First-principles data

formula	symmetry	method	remark	result	experiment
LaOI	P4/nmm	HSE06	-	computed least direct gap 4.58 eV	optical gap 4.82 eV (powder, diffuse reflectance edge)
Mo3SeS3	R-3	r2SCAN	-	density 5.64 g/cm³; energy above competing phases 35 meV/atom; cohesive energy 4.79 eV/atom; states at Fermi level 0.62 per eV per atom	-
Fe2GeSe4	Pmn21	r2SCAN	-	formation energy -0.32 eV per atom	-
FeVO4 (iron vanadium oxide)	P-43m	r2SCAN+U	-	formation energy -1.95 eV per atom	FeVO4 (P-1): formation enthalpy -277.72 kcal/mol (298 K)
HfS2 (hafnium sulfide)	P6_3mc	PBE	-	net magnetic moment 0.00 μB per atom	-
Sr3YTi2O8 (strontium yttrium titanium oxide)	P4mm	r2SCAN	the magnetic order is undecided	largest atomic moment 0.30 μB; magnetisation 0.04 T; size of the spin polarisation at Fermi level 67 %; lead of parallel spins over the best other order 1 meV per magnetic atom	-
CoInF3 (cobalt indium fluoride)	Pm-3m	r2SCAN+U	-	largest atomic moment 2.65 μB; magnetisation 0.00 T; lead of parallel spins over the best other order -41 meV per magnetic atom	-
BaSrCo2O4	I-4	r2SCAN+U	-	volume 14.9 Å³ per atom	-
Li3Sc2S4Cl	R-3m	r2SCAN	-	formation energy -2.03 eV per atom	-
Y-Co-Zn compound Y5Co2Zn4	P2/m	r2SCAN	-	volume 21.1 Å³ per atom	-
TlNbSe2 (thallium niobium selenide)	P-6m2	r2SCAN+rVV10	-	formation energy -0.87 eV per atom	-
CsNiO2 (cesium nickel oxide)	C2/c	r2SCAN+U	-	computed least direct gap 2.05 eV	-
Sn5Sb2Se8	P-3m1	r2SCAN+rVV10	-	volume 26.9 Å³ per atom	-
Mg2V3O6	C2/m	r2SCAN+rVV10	-	density 4.54 g/cm³; energy above competing phases 9 meV/atom; cohesive energy 5.97 eV/atom	-
K2PtF6 (potassium platinum fluoride)	P-3m1	PBE	-	density 4.44 g/cm³; energy above competing phases 6 meV/atom; cohesive energy 3.74 eV/atom	-
ScTiTaB6 (scandium titanium tantalum boride)	P-6m2	PBE	-	shear modulus 247.2 GPa; Young's modulus 558 GPa	-
Li2MgBeH6 (lithium magnesium beryllium hydride)	P-1	HSE06	-	computed band gap 4.19 eV	-
Tl2TeCl6	Fm-3m	r2SCAN+rVV10	-	net magnetic moment 0.00 μB per atom	-
Be3P4O13	P1	r2SCAN	-	formation energy -2.54 eV per atom	-
CaNi4Si4 (calcium nickel silicide)	Cmcm	a learned potential, which relaxed it where DFT didn't	-	volume, as a learned potential alone relaxes it 13.92 Å³ per atom; formation energy, as a learned potential alone relaxes it -0.463 eV per atom; energy above rivals, as a learned potential alone relaxes it 91 meV per atom	-
Lu7Pd2Te2 (lutetium palladium telluride)	Imm2	PBE	-	volume 25.8 Å³ per atom	volume 25.34 Å³/atom (diffraction)
Co4Sb5As3	P1	r2SCAN	-	density 8.08 g/cm³; energy above competing phases 75 meV/atom; cohesive energy 3.47 eV/atom; states at Fermi level 0.16 per eV per atom	-
GdAuSi (gadolinium gold silicide)	P6_3/mmc	r2SCAN	-	largest atomic moment 7.12 μB; magnetisation 1.33 T; size of the spin polarisation at Fermi level 47 %; lead of parallel spins over the best other order 13 meV per magnetic atom	-
SnCdCs2Po4	I-42m	r2SCAN+rVV10	-	volume 41.0 Å³ per atom	-
Mn3O4(OH)2	Cm	r2SCAN+U	-	formation energy -1.72 eV per atom	-
Ti-Cu compound TiCu	Pmma	PBE	-	net magnetic moment 0.37 μB per atom	-
KPbAs (potassium lead arsenide)	P6_3/mmc	r2SCAN	-	computed band gap 0.37 eV	-
RbLi3TiS4 (rubidium lithium titanium sulfide)	I222	r2SCANh	-	formation energy -1.49 eV per atom	-
LiVCl3 (lithium vanadium chloride)	R3c	r2SCAN+U	-	density 2.77 g/cm³	-
CuMg2GaS4 (copper magnesium gallium sulfide)	I-4	HSE06	-	computed least direct gap 3.02 eV	-
Li2MnHfF8	I-4	r2SCAN+U	-	computed band gap 5.77 eV	-
YB (yttrium boride)	Cmcm	the RPA on formation and cohesion (on PBEsol's orbitals)	-	formation energy by the RPA -0.44 eV per atom; cohesive energy by the RPA 5.20 eV per atom	-